Calculated properties

With WC, we obtain for zinc-blende ZnTe a calculated min. direct gap of 1.250 eV. As measured, it has a band gap of 2.39 eV (2 K). Calculations on In2AlP2As (Cm) with DD-RSH-CAM yield a calculated min. direct gap of 1.667 eV. Calculations on Ti2SnSe6 (P-3m1) with HSE06+D3(BJ) yield a calculated min. direct gap of 0.694 eV, a G_Hill of 30.55 GPa, a Young's modulus (Voigt–Reuss–Hill average) of 74.80 GPa, an elastic constant C11 of 133.9 GPa, an elastic constant C12 of 30.19 GPa and an elastic constant C13 of 15.69 GPa. With r2SCANh, we obtain for In3Al3NP5 (P3m1) (+1% uniaxial strain along [1-100]) (remark: doubtful) a calculated min. direct gap of 0.360 eV. Calculations on KTlAgTaSe4 (I222) (on the lattice of KTlInTaSe4) with HSE06 yield a calculated min. direct gap of 2.113 eV. With HSEsol, we obtain for GeTiO4 (Cmmm) a calculated min. direct gap of 2.784 eV. With HSE06+D3, we obtain for YHBr2 (P63/mmc) (-2.4% biaxial strain in the (0001) plane) a calculated min. direct gap of 4.832 eV, an energy difference ΔE with respect to the unstrained lattice of 10.38 meV atom⁻¹ and an average in-plane stress (tensile positive) of -3.137 GPa. With r²SCAN, we obtain for Sn3GeTe4 (Pm) a calculated min. direct gap of 0.684 eV. Calculations on AgAlSiO4 (I-4) with HSE06 yield a calculated min. direct gap of 4.631 eV. Calculations on GaAl2N3 (Immm) (+0.75% biaxial strain in the (010) plane) with GW (G0W0@r2SCAN) yield a calculated min. direct gap of 4.356 eV. In experiments on GaAl2N3 (alloy, P63mc), the band gap is 4.87 eV (film, optical transmittance and reflectance). Calculations on BiSb3SeTe5 (Cm) with HSE06 yield a calculated min. direct gap of 0.398 eV. With HSE06, we obtain for Hg3ZnSTe3 (R3m) a calculated min. direct gap of 0.493 eV.